1. Ba₄Fe₄O₉F₂ (space group P2, no. 3): r2SCAN density 5.82 g/cm³, cohesive energy 5.36 eV/atom
2. LuMn3Rh4 (space group Im-3m): r2SCAN formation energy -0.56 eV/atom
3. LiMgVO4 (space group Cmcm): r2SCAN+U magnetic moment 0.00 μB/atom
4. Y₂CdTe₄ (space group Pnma, no. 62): r2SCAN+rVV10 formation energy -1.32 eV/atom
5. KAg₂BS₃ (space group P2/c, no. 13): r2SCAN volume 21.4 Å³/atom
6. Na₂Ba₂ZrO₅ (space group P4/mmm, no. 123): HSE06 computed least direct gap 4.26 eV
7. B2 NdHg: r2SCAN (remark: 4f moments left out) largest atomic moment 0.23 μB, magnetisation 0.10 T, size of the spin polarisation at Fermi level 49 %, lead of parallel spins over the best other order 25 meV per magnetic atom
8. Cs₂NaInF₆ double perovskite: HSE06 computed band gap 7.76 eV
9. Co₃Be₄As (space group R3̄m, no. 166): r2SCAN largest atomic moment 0.72 μB, magnetisation 0.00 T, size of the spin polarisation at Fermi level 0.0 %, lead of parallel spins over the best other order -6 meV per magnetic atom
10. NaF (space group R3m, no. 160): HSE06 computed band gap 8.34 eV [experimental value: NaF (phase not stated): band gap 11.5 eV (single crystal, direct)]
11. KAu(IO3)4 (space group P1): r2SCAN electronic permittivity by r2SCAN 3.93
12. Sr₂NiSiO₅ (space group P4/mmm, no. 123): r2SCAN mean linear thermal expansion at 300 K in the full quasi-harmonic approximation by r2SCAN 11.2 10⁻⁶/K, share of the other modes' expansion at 300 K that stiffening modes cancel, by r2SCAN 0.0 %
13. CdGeP₂ (space group Pna2₁, no. 33): HSE06 computed band gap 1.87 eV [experimental value: CdGeP2 (chalcopyrite, I-42d): band gap 1.8 eV (298 K)]
14. NaZr4S8 (space group F-43m): PBE volume 24.1 Å³/atom
15. VF3 (space group Pnma): r2SCAN+U+rVV10 largest atomic moment 1.54 μB, magnetisation 0.47 T, lead of parallel spins over the best other order 6 meV per magnetic atom
16. Ge2SiSe3 (space group Cm): r2SCAN+rVV10 density 5.09 g/cm³, energy above competing phases 238 meV/atom, cohesive energy 3.60 eV/atom
17. UOs (space group P6₃/mmc, no. 194): r2SCAN magnetic moment 0.94 μB/atom
18. Cs₂KRhF₆ (space group Fm3̄m, no. 225): r2SCAN+rVV10 magnetic moment 0.00 μB/atom
19. RbCuS (space group Cmcm, no. 63): PBE volume 35.2 Å³/atom
20. CeZrCSe (space group P63mc): PBE density 7.11 g/cm³, energy above competing phases 267 meV/atom, cohesive energy 6.34 eV/atom, states at Fermi level 0.81 per eV per atom
21. CdNiO2 (space group R-3m): r2SCAN+U computed band gap 1.07 eV
22. MnO2 (space group P-31m): r2SCAN+U bulk modulus 239 GPa [experimental value: MnO2 (phase not stated): bulk modulus 340 GPa (polycrystal, adiabatic, Birch-Murnaghan fit, initial density 4.31 g/cm3, shock-wave Hugoniot)]
23. NaScS₂ (space group R3̄m, no. 166): r2SCAN magnetic moment 0.00 μB/atom
24. Co₃MnF₁₂ (space group C2/c, no. 15): r2SCAN+U largest altermagnetic splitting 0.45 eV, mean altermagnetic splitting 0.166 eV, lead of the best altermagnetic order over the best other 9.4 meV per magnetic atom
25. KNO3 (space group Pccn): PBE formation energy -0.99 eV/atom [experimental value: KNO3 (niter, Pnma): formation enthalpy -117.76 kcal/mol (298 K)]
26. CoMn2Fe3O8 (space group P-1): r2SCAN largest atomic moment 3.81 μB, magnetisation 0.55 T, size of the spin polarisation at Fermi level 93 %, lead of parallel spins over the best other order -266 meV per magnetic atom
27. GeReF₈ (space group P4/mbm, no. 127): r2SCAN+rVV10 computed least direct gap 1.04 eV
28. Eu₂BN₂Cl (space group R3̄m, no. 166): r2SCAN+U, with Eu²⁺ and U = 5 eV position of the lowest empty 4f level by r2SCAN+U 11.2 eV, position of the highest filled 4f level by r2SCAN+U 1.0 eV
29. KSnSb (space group P63mc): the RPA on formation and cohesion (on PBEsol's orbitals) (remark: from white Sn) formation energy by the RPA -0.41 eV per atom
30. PbI₂ (space group P3̄m1, no. 164): PBE magnetic moment 0.00 μB/atom
31. AgNbO3 (space group R3c): r2SCANh volume 12.2 Å³/atom [experimental value: AgNbO3 (Pbcm): volume 12.15 Å³/atom (292 K, diffraction)]
32. Ca3AsBr3 (space group Pm-3m): r2SCAN+rVV10 volume 29.2 Å³/atom